Computed values

Formula, Symmetry, System, Theory, Remark, Calculated band-gap energy [eV], observed
cubic strontium chromium rhenium oxide, Fm-3m, -2.4% biaxial strain in the (111) plane, DFT-PBEsol, doubtful, 0.00, "Sr2CrReO6 (Fm-3m): band gap = 0.21 eV (film, optical absorption and electrical transport)"
ordered Hf0.75Zr0.25Se2, -, "2D sheet, +2.25% biaxial strain in its plane", DFT-r2SCAN, -, 1.22, -
CdMgSSe, P3m1, -, WC, -, 1.48, -
rhombohedral Cs6OCl4, R-3c, +2% uniaxial strain along [0001], HSE06@PBE, -, 3.71, -
β-silicon carbide, -, -, PBE0@PBE, -, 2.87, "band gap = 2.3 eV (3C, indirect)"
monoclinic WNa3N3, Cc, "+1.5% biaxial strain in the (010) plane, other dimensions held", PBE0@PBE, -, 3.43, -
graphite (C), P63/mmc, -0.5% biaxial strain in the (0001) plane, rev-vdW-DF2, -, 0.00, "unstrained C (graphite, P63/mmc): band gap = 0.0 eV (0 K)"
orthorhombic Zr2SnBaO6, Pmm2, -1% biaxial strain in the (001) plane, PBE0@PBE, -, 4.89, -
tetragonal Zr3NbO8, I4/mmm, at 1.5 GPa, DFT-PBE, -, 0.00, -
rock-salt cadmium sulfide, Fm-3m, -, DFT-r2SCAN, -, 0.73, CdS (phase not stated): band gap = 2.5 eV (macroscopic crystal)
anatase-type tin dioxide, -, -, DFT-HSE06, -, 2.93, SnO2 (P42/mnm): band gap = 3.5 eV (approximate)
monoclinic MoSnCu6S8, Pm, +1% biaxial strain in the (001) plane, PBE0, -, 1.31, -
Ga6Te3SeS2, -, 2D sheet, DFT (LDA), -, 1.27, -
trigonal Au3RbPI, P3m1, -, DFT-PBEsol, doubtful: the gap is so narrow that the bands may be crossed or inverted, 0.07, -
hexagonal AgAu, P63/mmc, on the lattice of AuSn, LAK, -, 0.00, -
SnHgSe2, Cm, -, DFT-HSE06, -, 0.49, -
trigonal ordered HfSSe0.5Te0.5, P3m1, "+2.4% biaxial strain in the (0001) plane, other dimensions held", rev-vdW-DF2, -, 0.00, -
orthorhombic ordered In0.5Al0.5P0.5As0.5, Pmm2, -, GW (G0W0@PBE), -, 1.64, -
trigonal ordered Ga0.75Al0.25N, P3m1, at 5 GPa, GW (G0W0@PBE), -, 3.82, "Ga0.75Al0.25N (alloy, P63mc): band gap = 3.95 eV (film, 106 nm, 300 K, spectroscopic ellipsometry)"
monoclinic NbLaSn2O6, C2/m, -, HSE06@PBE, -, 2.57, -
monoclinic CrMoB8, C2/m, at 9 GPa, PW91, -, 0.00, -
α-VSO5, -, spins alternating (100) planes, r2SCAN+rVV10, -, 1.55, -
monoclinic AlYIn2N4, Cm, -, DFT-HSE06, -, 1.67, -
orthorhombic ordered Sn0.5Si0.25Ge0.25O2, Pmmm, -0.5% biaxial strain in the (001) plane, AM05, -, 0.54, -